orthorhombic Co-Fe compound CoFe (space group Amm2), -0.5% uniaxial strain along [001]
functional: EAM (force field)
volume per atom: 11.3 Å³ per atom
measured: unstrained CoFe (Pm-3m): volume = 11.66 Å³/atom (diffraction)